- Si2CO6 (C222): GGA-PBE electron band mass 0.54 m_e
- CoF3 (cobalt trifluoride) (Pm-3m): GGA-PBEsol (remark: doubtful) N(E) within ~0.4 eV of EF 0.892 states/eV per atom, degree of spin polarisation around EF -65.92 %
- Mg2Pb (magnesium plumbide) (Fm-3m), under uniaxial strain of +3% in the [001] direction: PW91 average volume per atom 28.1 A^3/atom [expt.: unstrained Mg2Pb (Fm-3m): volume = 26.62 Å³/atom (diffraction)]
- InGaBAs3 (P3m1): GGA-PBEsol average volume per atom 21.3 A^3/atom
- Ba2FeNbO6 (P4/mmm), +1.5% biaxial strain in the (001) plane: GGA-PBEsol (remark: not the ground state) average volume per atom 13.3 A^3/atom
- Mg2TlAlCl8 (Cmmm), at a pressure of 0.5 GPa: PBE+D3 harmonic mean of the directional hole effective masses 0.624 m_e
- Ni8CAs (P4/mmm): r2SCAN meta-GGA (remark: doubtful: it includes the strain energy of another functional's geometry) formation energy per atom 0.61 eV/atom
- PbCdO2 (C2/m): DFT-LDA formation energy per atom -1.13 eV/atom
- GeSn5N8 (Pm), ε_biax = +1% in the (001) plane: revPBE+D3(BJ) (remark: doubtful: it includes the strain energy of another functional's geometry) strain energy 5.189 meV/atom
- Zn2SSe (Ima2): GGA-PBE total energy with respect to the R3m-ordered phase -1.364 meV/atom
- Mo2S3Se (P3m1): DFT-LDA (remark: without LO-TO splitting) highest phonon wavenumber at q = 0 (without LO–TO splitting) 468 cm⁻¹
- SnGeS4, sheet, on the lattice of SnGeSe4: GGA-PBE electron affinity (EA) 5.86 eV
- Ca2Ni6P5 (I4/mmm), at 6 GPa: PET-OMAD-S (machine-learned potential) average volume per atom 12.7 A^3/atom
- Sr3Pb3Nb4S16 (C2/m): GGA-PBEsol (remark: doubtful) harmonic mean of the directional hole effective masses 2.060 m_e
- NiIBr, 2D sheet, +1% in-plane biaxial strain: r2SCAN meta-GGA (remark: doubtful) electron affinity (EA) 4.33 eV
- AgCu5Sn2 (Amm2): SevenNet-l3i5 (machine-learned potential) B0 105 GPa
- TaP (tantalum phosphide) (P63/mmc), at a pressure of 2.5 GPa: MACE-MPA-0 (machine-learned potential) average volume per atom 15.2 A^3/atom
- W6AlSiC4 (P-6m2): r2SCAN meta-GGA formation energy per atom 0.17 eV/atom
- hexagonal close-packed platinum, ε_biax = +1.5% in the (0001) plane: GGA-PBEsol (remark: without LO-TO splitting) highest phonon wavenumber at q = 0 (without LO–TO splitting) 184 cm⁻¹
- SrCaS2 (R-3m): GGA-PBE harmonic mean of the directional hole effective masses 0.527 m_e, G_VRH 35.26 GPa, polycrystalline Young's modulus (Hill) 86.37 GPa, elastic tensor component C11 96.26 GPa, elastic tensor component C12 27.47 GPa
- hexagonal Pd2Ge: r2SCAN+rVV10 computed energy band gap 0.00 eV
- WMo3Te8 (Pmm2): optB86b-vdW (remark: doubtful: it includes the strain energy of another functional's geometry) formation energy per atom -0.19 eV/atom
- YScB2S6 (R-3): PET-OMat-S+D3(BJ) (machine-learned potential) (remark: without LO-TO splitting) highest phonon wavenumber at q = 0 (without LO–TO splitting) 832 cm⁻¹
- ZrMoN2 (P-3m1), under uniaxial strain of -2% in the [1-100] direction: MACE-MPA-0 (machine-learned potential) average volume per atom 11.3 A^3/atom
- pretulite (scandium phosphate): rSCAN (remark: doubtful) electron band mass 4.41 m_e
- Pb2HfSnO6 (P4/mmm): GGA-PBE a 4.157 Å, unit-cell parameter c 8.236 Å, volumetric mass density 9.421 g/cm^3, average nearest-neighbor distance ⟨dNN⟩ 2.233 Å
- rock-salt NaCl (Fm-3m): SCAN computed smallest direct gap 6.074 eV [expt.: band gap = 8.5 eV (NaCl structure, approximate value)]
- Pb4Sn2P2O13 (Imm2): optB88-vdW average volume per atom 13.1 A^3/atom
- SnSi6C7 (R3m), under uniaxial strain of -1.5% in the [1-100] direction: GGA-PBEsol average volume per atom 11.0 A^3/atom
- Si5Ge3 (P-43m): GGA-PBE average volume per atom 21.7 A^3/atom
- Pt2GeSi (Pmn21): GGA-PBEsol computed energy band gap 0.00 eV
- Mg4As2S (P3m1): GGA-PBEsol formation energy per atom -0.56 eV/atom